At the DFT (PBEsol) level, CrF$_{6}$Sb (No. 148) (shear strain of +4.5% between the [1-100] and [0001] directions) shows a lowest ω$_{opt}$(Γ) (< 0 if imaginary) of 81.88 cm-1.
At the DFT (PBEsol) level, AlIn$_{4}$N$_{2}$Sb$_{3}$ (No. 160) (at the lattice parameters of In$_{4}$AlN$_{2}$As$_{3}$) shows a lowest ω$_{opt}$(Γ) (< 0 if imaginary) of -29.73 cm-1.
According to DFT (r2SCAN), MoAs$_{2}$ (molybdenum diarsenide) (No. 12) (shear strain of +6.75% between the [001] and [010] directions) has a lowest ω$_{opt}$(Γ) (< 0 if imaginary) of 120.0 cm-1.
According to PET-MAD-S 1.6 (machine-learned potential), AlAgZn intermetallic (No. 187) has a lowest ω$_{opt}$(Γ) (< 0 if imaginary) of -30.00 cm-1.
At the DFT (PBEsol) level, MgSeO$_{4}$ (magnesium selenate) (No. 82) shows a lowest ω$_{opt}$(Γ) (< 0 if imaginary) of 94.66 cm-1, an average high-frequency dielectric constant of 2.209, a long-wavelength index of refraction (isotropic average) of 1.486 and a n$_{e}$ − n$_{o}$ of 0.007.
At the DFT (PBEsol) level, the scandium aluminum germanide Sc$_{2}$Al$_{3}$Ge (No. 166) shows a lowest ω$_{opt}$(Γ) (< 0 if imaginary) of 105.1 cm-1, a ρ$_{ab}$ (phonon-limited, 300 K) of 17.21 μΩ cm, a phonon-induced electrical resistivity in the c direction at 300 K of 19.66 μΩ cm, a dimensionless electron–phonon coupling λ$_{el}$-ph of 0.151 and an electronic mean free path at T = 300 K of 13.18 nm.
At the MACE-MPA-0 (machine-learned potential) level, SrMgAuAg intermetallic (No. 160) shows a lowest ω$_{opt}$(Γ) (< 0 if imaginary) of 69.38 cm-1.
According to DFT (PBEsol), TiMo2 (Fd-3m) has a lowest ω$_{opt}$(Γ) (< 0 if imaginary) of 159.6 cm-1, a dimensionless electron–phonon coupling λ$_{el}$-ph of 0.292 and an electronic mean free path at T = 300 K of 9.284 nm.
At the PET-OMat-S (machine-learned potential) level, ZrV$_{4}$W intermetallic (No. 216) shows a lowest ω$_{opt}$(Γ) (< 0 if imaginary) of 142.6 cm-1.
According to rigid-ion Morse (force field), α-quartz germanium(IV) oxide has a lowest ω$_{opt}$(Γ) (< 0 if imaginary) of 102.8 cm-1.
At the PET-OMat-S (machine-learned potential) level, Pb$_{4}$SSe$_{2}$Te (No. 160) (ε$_{biax}$ = +3% in the (11-20) plane, all other strains zero) shows a lowest ω$_{opt}$(Γ) (< 0 if imaginary) of 28.88 cm-1.
At the DFT (PBEsol) level, V$_{2}$Ru$_{3}$Zn intermetallic (No. 123) shows a lowest ω$_{opt}$(Γ) (< 0 if imaginary) of 118.1 cm-1, a ρ$_{ab}$ (phonon-limited, 300 K) of 25.91 μΩ cm, a phonon-induced electrical resistivity in the c direction at 300 K of 136.9 μΩ cm, a dimensionless electron–phonon coupling λ$_{el}$-ph of 0.607 and an electronic mean free path at T = 300 K of 11.33 nm.
At the PET-OMAD-S (machine-learned potential) level, the lead cadmium selenide Pb$_{3}$CdSe$_{4}$ (No. 12) shows a lowest ω$_{opt}$(Γ) (< 0 if imaginary) of 44.98 cm-1.
According to DFT (PBEsol), the indium niobium oxide In$_{3}$NbO$_{4}$ (No. 44) has a lowest ω$_{opt}$(Γ) (< 0 if imaginary) of 37.99 cm-1, an average high-frequency dielectric constant of 8.284 and a long-wavelength index of refraction (isotropic average) of 2.878.
At the hybrid DFT (HSE06) level, Y$_{2}$NiZn intermetallic (No. 38) shows a lowest ω$_{opt}$(Γ) (< 0 if imaginary) of 76.18 cm-1.
At the DFT (PBEsol) level, InGaZnO$_{4}$ (indium gallium zinc oxide) (No. 160) (at 5 GPa) shows a lowest ω$_{opt}$(Γ) (< 0 if imaginary) of 85.35 cm-1, a directionally averaged lattice thermal conductivity κ$_{L}$ at 300 K of 23.39 W/(m·K), a lattice contribution to the thermal conductivity normal to the c axis at 300 K of 26.71 W/(m·K), a c-axis component of the lattice thermal conductivity tensor at 300 K of 16.75 W/(m·K) and a κ$_{l}$,avg (300 K, no isotope scattering) of 23.96 W/(m·K).
According to DFT (r2SCAN), PdPb$_{2}$ intermetallic (No. 140) has a lowest ω$_{opt}$(Γ) (< 0 if imaginary) of 52.32 cm-1.
At the DFT (PBEsol) level, CaMg2Bi2 (P-3m1) (at 2 GPa) shows a lowest ω$_{opt}$(Γ) (< 0 if imaginary) of 59.85 cm-1, a directionally averaged lattice thermal conductivity κ$_{L}$ at 300 K of 5.323 W/(m·K), a lattice contribution to the thermal conductivity normal to the c axis at 300 K of 5.008 W/(m·K), a c-axis component of the lattice thermal conductivity tensor at 300 K of 5.953 W/(m·K) and a κ$_{l}$,avg (300 K, no isotope scattering) of 5.346 W/(m·K). Measurements on CaMg2Bi2 (P-3m1) at ambient pressure find a thermal conductivity of 2.91 W/(m K) (polycrystal, 295 K, less the electrons' part, measured total less Wiedemann-Franz electronic part). Measurements on CaMg2Bi2 (P-3m1) at ambient pressure find a thermal conductivity of 2.9 W/(m K) (polycrystal, 302 K, less the electrons' part).
At the DFT (PBEsol) level, Ni5Pd (R32) shows a lowest ω$_{opt}$(Γ) (< 0 if imaginary) of 119.6 cm-1.
According to r²SCAN+D4, SrSeO4 (I41/a) has a lowest ω$_{opt}$(Γ) (< 0 if imaginary) of 106.4 cm-1, an average high-frequency dielectric constant of 2.971, a long-wavelength index of refraction (isotropic average) of 1.724 and a n$_{e}$ − n$_{o}$ of -0.014.
According to HISS, the copper zinc bromide Cu$_{2}$ZnBr$_{4}$ (No. 111) has a lowest ω$_{opt}$(Γ) (< 0 if imaginary) of 47.74 cm-1.
According to GFN1-xTB (tight binding), W (P6/mmm) has a lowest ω$_{opt}$(Γ) (< 0 if imaginary) of -167.7 cm-1.
At the DFT (PBEsol) level, NbMn$_{4}$Pb intermetallic (No. 216) shows a lowest ω$_{opt}$(Γ) (< 0 if imaginary) of 115.1 cm-1.
At the HISS level, HfPdAl$_{2}$ intermetallic (No. 123) shows a lowest ω$_{opt}$(Γ) (< 0 if imaginary) of 114.5 cm-1.